DFT results

LDA run on lithium metagermanate (Cmc2_1) finished: formation energy from the elements = -2.2 eV/atom
PBE+D3(BJ) run on TaMoSSe3 (P3m1), point defect Vac_Mo[0], supercell of 24 atoms finished: average displacement of first-nearest-neighbor atoms away from the defect site = -0.027 Å, maximum host-atom displacement Δr_max = 0.048 Å
HSE06@PBE run on Ge2SeS (Pmc21), sheet, 2 layers finished: calculated energy band gap = 1.7 eV [measured: bulk Ge2SeS (alloy, Pnma): band gap 1.28 eV (optical absorption)]
rSCAN run on Cu2InGaO4 (P-3m1), (10-10) surface plane, film thickness 13.6 Å finished: VBM depth below vacuum = 5.1 eV